## NbAuLi (Cmme, #67), at 9 GPa
r2SCAN meta-GGA results
mean atomic volume: 14.9 Å3/atom

## inverse perovskite La3InO, +1.5% uniaxial strain along [110]
r2SCAN meta-GGA results
mean atomic volume: 26.5 Å3/atom

## LiAsF6 (Fm-3m)
r2SCAN+SOC results
mean atomic volume: 13.2 Å3/atom

## AgO (P4_2/mmc, #131)
MS-B86bl results
mean atomic volume: 14.9 Å3/atom
lab value: AgO (C2/c): volume 13.33 Å³/atom (diffraction)

## B3N2P (C222, #21)
DFT (PBEsol) results
mean atomic volume: 7.7 Å3/atom

## Cd5STe4 (I-4, #82)
Stillinger-Weber (force field) results
mean atomic volume: 32.0 Å3/atom

## GaAl4As5 (R3m, #160)
DFT (PBEsol) results
mean atomic volume: 22.8 Å3/atom

## Ba2PbV6O18 (C222, #21)
N12 results
mean atomic volume: 15.3 Å3/atom

## BaCa2P2 (P-3m1, #164), +1.5% uniaxial strain along [11-20]
DFT (PBEsol) results
mean atomic volume: 29.9 Å3/atom

## NbSnS4 (P2/m, #10)
optB88-vdW results
mean atomic volume: 22.3 Å3/atom

## Bi2Te2Se (C2/m, #12)
r2SCAN+D4 results
mean atomic volume: 33.3 Å3/atom

## CaRh2GaSi (I4mm, #107), at 10 GPa
HISS+SOC results
mean atomic volume: 16.0 Å3/atom

## InAlP2 (P3m1, #156), at 2 GPa
DFT (PBEsol) results
mean atomic volume: 22.2 Å3/atom

## Hg2MgSeTe2 (Cm, #8)
DFT-LDA results
mean atomic volume: 31.5 Å3/atom

## InB4As2P3 (R3m, #160)
MACE-MPA-0 (machine-learned potential) results
remark: doubtful: it relaxed to a cell whose proportions differ from the given one's by over 8%
mean atomic volume: 14.8 Å3/atom

## MgAgCl3 (P-31m, #162), -1.2% biaxial strain in the (11-20) plane
r2SCAN meta-GGA results
mean atomic volume: 22.8 Å3/atom

## SnZn4Te5 (Imm2, #44)
r2SCAN meta-GGA results
mean atomic volume: 31.3 Å3/atom

## BaCaMg4Sb2Bi2 (Cm, #8)
PET-OMAD-S (machine-learned potential) results
mean atomic volume: 30.7 Å3/atom

## BaAg2SiSe4 (I-42m, #121)
HSE06 hybrid DFT results
mean atomic volume: 26.5 Å3/atom

## RaPbSe2 (R-3m)
DFT (PBEsol) results
mean atomic volume: 33.2 Å3/atom

## ZrCo2P2 (P-3m1), at 4.5 GPa
WC results
mean atomic volume: 13.5 Å3/atom

## VPtGe (P2_1/m, #11)
PET-OMat-S (machine-learned potential) results
mean atomic volume: 14.8 Å3/atom

## PtPdTl (C2/m)
optPBE-vdW results
mean atomic volume: 18.2 Å3/atom

## TiVNb2N2 (Imm2, #44)
DFT (PBEsol) results
mean atomic volume: 12.5 Å3/atom